Simulation summary

As measured, MoP (P-6m2) has a band gap of 0 eV (a metal, no gap). At the DFT (LDA) level, MoP (No. 225) shows a calculated band gap of 0.00 eV.
At the LAK level, Ga4InP3Sb2 (No. 160) (remark: doubtful: so small a gap may close between the k-points) shows a calculated band gap of 0.02 eV.
In experiments on LiInO2 (tetragonal, I41/amd), the band gap is 4.0 eV (powder, UV-vis diffuse reflectance). At the PBEsol0 level, LiInO2 (R-3m) shows a calculated band gap of 4.57 eV.
According to PBEsol+SOC, CaSrSb2As2 (Pm) (on the lattice of BaSrSb2As2) has a calculated band gap of 0.00 eV.